formula & symmetry & case & functional & remark & result & lab value \\
\hline
YScAg4 & P4/mmm & (110)-oriented surface, 10.1 Å thick & r²SCAN+rVV10 & - & surface formation energy 1.29 J/m² & - \\
Mg2Zn4S3Se3 & Pm & neutral Se vacancy (site 2 of 3), 24-site supercell, all Δμ = 0 relative to the elemental phases & AM05 & doubtful: it includes the strain energy of another functional's geometry & formation enthalpy 3.78 eV & - \\
Rb2CdZn2O4 & C2/m & neutral O interstitial, 36-atom cell, from the pure elements & MACE-MPA-0 (machine-learned potential) & - & formation enthalpy 0.30 eV & - \\
MgYTl & P-62m & (10-10)-oriented surface, 12.9 Å thick & r2SCAN & - & DOS near EF (about ±0.2 eV) 0.581 states/eV per atom & - \\
Nb6WIr & Amm2 & - & rev-vdW-DF2 & doubtful: it includes the strain energy of another functional's geometry & ΔHf -0.22 eV/atom & - \\
B2 RuAl & Pm-3m & Be substituting for Al, 12.5% Be & r2SCAN & - & cell parameter a 2.961 Å; ⟨dNN⟩ (dopant site, 8-fold coordination) 2.527 Å; volumetric strain based on volume per atom -2.104 % & - \\
LaAlGeO5 & C2/c & neutral Ge vacancy, 48-site supercell, all Δμ = 0 relative to the elemental phases & r2SCAN & - & formation enthalpy 7.41 eV & - \\
In2Ga2P3As & - & (11-20) film, about 10 Å thick (on the ordered crystal's own axes) & r2SCAN & - & calculated band gap Eg 1.60 eV & - \\
ordered BaMgAl0.75Ga0.25 & I4mm & - & WC & - & DOS near EF (about ±0.4 eV) 0.737 states/eV per atom & - \\
Ir8Al7Co & I4/mmm & two dopants in close proximity & PBEsol & doubtful & binding energy Eb of the defect pair (negative for attraction) 0.201 eV & - \\
BaLaAu2Sn2 & P-3m1 & - & vdW-DF-C09 & - & calculated band gap Eg 0.00 eV & - \\
SrCuGe & P4/nmm & Li substituting for Cu, 1 in 8 & LDA & - & DOS near EF (about ±0.4 eV) 0.524 states/eV per atom & - \\
SrCaI4 & P2/m & - & r²SCAN+D3(BJ) & - & hole effective mass (harmonic mean over directions) 0.779 mₑ & - \\
MoRu3Al2 & P4/mmm & Ni substituting for Al, 1 in 8 & PBEsol & doubtful & substitution energy 2.20 eV & - \\
AgZnInSe3 & Cm & - & BEEF-vdW & doubtful: the gap is so narrow that the bands may be crossed or inverted & calculated minimum direct band gap 0.059 eV & - \\
NbNi7 & P-6m2 & Au substituting for Ni (site 3 of 3), 1 in 21 & HSE06 & - & DOS near EF (about ±0.4 eV) 0.586 states/eV per atom & - \\
MgZn2WN4 & I-42m & - & PET-OMat-S (machine-learned potential) & - & frequency of the lowest Γ-point optical mode (negative values denote imaginary frequencies) 148.8 1/cm & - \\
ScHfIrPd & F-43m & (110)-oriented surface, 11.5 Å thick & HSE06 & - & DOS near EF (about ±0.2 eV) 0.434 states/eV per atom & - \\
CaAu3Sn3 & P21/m & (110) surface, 8.0 Å film & PBEsol & - & DOS near EF (about ±0.2 eV) 0.371 states/eV per atom & - \\
rhombohedral LaGaO3 & R-3c & Sb substituting for Ga, 1 in 6 & r2SCAN & doubtful: two programs disagree under PBEsol & substitution energy 4.34 eV & - \\
titanium(IV) oxide & Pnma & - & MACE-MPA-0 (machine-learned potential) & doubtful & mean atomic volume 17.3 Å^3/atom & TiO2 (P42/mnm): volume = 10.39 Å³/atom (diffraction) \\
In5As2Sb3 & R-3m & (11-20) surface, 4.1 Å film & PBEsol & - & calculated band gap Eg 0.00 eV & bulk InAs0.4Sb0.6 (alloy, F-43m): optical gap = 0.1 eV (298 K, approximate composition of gap minimum; may be raised by Moss-Burstein shift, optical absorption) \\
Pb6SSe4Te & P1 & neutral Pb self-interstitial, 36-site supercell, all Δμ = 0 relative to the elemental phases & r2SCAN & - & formation enthalpy 2.09 eV & - \\
Fe2PtNi & R-3m & (11-20)-oriented surface, 3.9 Å thick & HSE06 & doubtful: it includes the strain energy of another functional's geometry & surface formation energy 1.71 J/m² & - \\
MgSc2Br6 & C2/m & sheet, 2L & r²SCAN+D3(BJ) & - & energy of cleavage 0.24 J/m² & - \\
Co2AuSn4 & R-3m & - & PBEsol & - & frequency of the lowest Γ-point optical mode (negative values denote imaginary frequencies) 75.35 1/cm & - \\
Ru2Ir3Zn & P4/mmm & - & PBEsol & - & elastic modulus C33 426.8 GPa; elastic modulus C44 157.8 GPa; VRH Poisson's ratio 0.263; polycrystalline longitudinal elastic wave velocity vl 5.549 km/s; polycrystalline transverse sound velocity 3.148 km/s; Debye temperature from elastic constants 435.5 K & - \\
Ca3Ir4Si4 & I-42m & - & r2SCAN & - & DOS near EF (about ±0.4 eV) 0.375 states/eV per atom & - \\
D019 Ni3In & - & (0001)-oriented surface, 4.2 Å thick & r²SCAN+SOC & - & electron work function 4.59 eV & - \\
WAlO4 & Cmmm & (010)-oriented surface, 13.3 Å thick & PET-OMat-S (machine-learned potential) & - & surface formation energy 0.73 J/m² & - \\
Sb7As & Fmm2 & - & rev-vdW-DF2 & doubtful: the cell and its end members may not have kept one structure & mixing energy relative to Sb and As in the Imma structure 9.159 meV per atom & - \\
Sr3Al2SnO9 & P-3m1 & - & r2SCAN & - & mean atomic volume 11.8 Å^3/atom & - \\